Calculated properties

* RuGe (Pm-3m), (110) surface, slab: large: the study of adsorption in BEEF-vdW (on RPBE's structures) spread of the adsorption energy of H over BEEF-vdW's ensemble 0.09 eV
* LaNi₂As₂ (Pnma, No. 62): r2SCAN meta-GGA energy of formation -0.9 eV/atom
* ScHf₄Ir₂Cu₃Sn₅ (C2, No. 5): r2SCAN meta-GGA density 10.52 g/cm³, energy above competing phases -57 meV/atom, cohesive energy 5.39 eV/atom
* KSiIO₆ (P312, No. 149): r2SCAN+rVV10 calculated least direct gap 3.87 eV
* Mg3Si2 (P4/mbm), (201) surface: r2SCAN meta-GGA (remark: on (201), next to Mg and Si) energy of H2's fragments side by side in r2SCAN -0.39 eV
* six-layer hexagonal BaRuO₃: r2SCAN meta-GGA bulk modulus 146 GPa
* TlAgZn14S16 (P-4m2): r2SCANh net moment 0.0 μB/atom
* HfW₂O₈ (P2₁3, No. 198): DFT (PBEsol) density 5.81 g/cm³, energy above competing phases 57 meV/atom
* MgInAsTe (Pmn2₁, No. 31), neutral tellurium vacancy (VTe): r2SCAN+rVV10 change of the net moment by a vacancy 0.00 μB
* Ta₈W₁₁SnBi (P4mm, No. 99): r2SCAN meta-GGA density 16.86 g/cm³, cohesive energy 7.53 eV/atom, states at Fermi level 0.45 per eV per atom
* FrRu2P2 (I4/mmm), face: (0 0 1): r2SCAN meta-GGA mean surface energy of the equilibrium shape 0.66 J/m², share of the equilibrium shape on its main form of face 59 %, flatness of the equilibrium shape 3.6, elongation of the equilibrium shape 1, sphericity of the equilibrium shape 0.72, formation energy of a 5 nm particle -0.545 eV per atom
* ThTaN₃(02-21) slab (R3c, No. 161): r2SCAN meta-GGA surface energy 1.8 J/m2
* D019 Co₃Pt (P6₃/mmc, No. 194): r2SCAN meta-GGA bulk modulus 230 GPa
* VWO₅ (C2/m, No. 12): r2SCAN+U+rVV10 calculated least direct gap 1.48 eV
* Ag₈Ir₈O₂₇ (R3m, No. 160): r2SCAN meta-GGA energy of formation -0.6 eV/atom
* ordered Mg₀.₅Zn₀.₅O(100) slab (I4₁/amd, No. 141): r2SCAN meta-GGA surface energy 1.0 J/m2
* Ag₂HgGeS₄ (Pc, No. 7): the study of doping limits (r2SCAN, against HSE06's band edges) n-type doping limit below the conduction-band bottom 0.25 eV, p-type doping limit above the valence-band top 0.36 eV
* CsNiO2F (Cmcm): r2SCAN+U (remark: the magnetic order is undecided) net moment 0.4 μB/atom
* Cu₂Te₂Se(100) slab (P-1, No. 2): r2SCAN meta-GGA (remark: perhaps lowered by a distortion) surface energy 0.2 J/m2
* B1 GaN: DFT-LDA shear modulus 166 GPa, Young's modulus 408 GPa; vs experiment: GaN (P63mc): shear modulus 123 GPa (isotropic average of measured elastic constants); GaN (hexagonal, P63mc): Young's modulus 305 GPa (Voigt average of measured single-crystal stiffnesses)
* Na₂PdPtIn (P2/m, No. 10): r2SCAN+rVV10 shear modulus 20 GPa, Young's modulus 53 GPa
* BaAg₂TiTe₄ (I-42m, No. 121): r2SCAN+rVV10 energy of formation -0.8 eV/atom
* Ga₂AlSe₂S₂ (Pnnm, No. 58): HSE06 hybrid DFT calculated least direct gap 2.51 eV
* BAs₃O₆ (P1, No. 1): HSE06 hybrid DFT net moment 0.0 μB/atom
* CaCoSi2 (Pbcm), (010) surface, no spin: r2SCAN meta-GGA work function 3.4 eV
* CdMn₁₂Al₇Si₁₁O₄₄(AsO₄) (P1, No. 1): r2SCAN+U shear modulus 82 GPa, Young's modulus 211 GPa
* Mg₂Au₃TaO₆ (C2/m, No. 12): HSE06 hybrid DFT calculated band gap 1.9 eV
* CsNi₁₀Ge₆(001) slab (P4/mmm, No. 123): RPBE adsorption energy of H by RPBE -0.13 eV
* BiHf₇Si₇BO₃₂(120) slab (Pmm2, No. 25): r2SCAN+rVV10 (remark: may be polar) surface energy 1.6 J/m2
* Zr3N4 (Pnma): r2SCAN meta-GGA density 6.62 g/cm³, cohesive energy 6.91 eV/atom; vs experiment: Zr3N4 (phase not stated): density 5.9 g/cm³
* Ac₂AsSe (P4/mmm, No. 123): r2SCAN meta-GGA shear modulus 38 GPa, Young's modulus 95 GPa
* La₂IrTa₃O₁₂(20-21) slab (P-31m, No. 162): r2SCAN meta-GGA ionization energy 5.0 eV